First-principles data

Calculations on rock-salt AgBr with r²SCAN+rVV10 (remark: without LO-TO splitting) yield an ω_max(Γ) of 92 cm^-1. Experimentally, it has a highest zone-centre phonon of 79 cm⁻¹ (290 K, far-infrared reflection).

With DFT-PBEsol, we obtain for wurtzite CdSe (P63mc) (remark: without LO-TO splitting) an ω_max(Γ) of 184 cm^-1.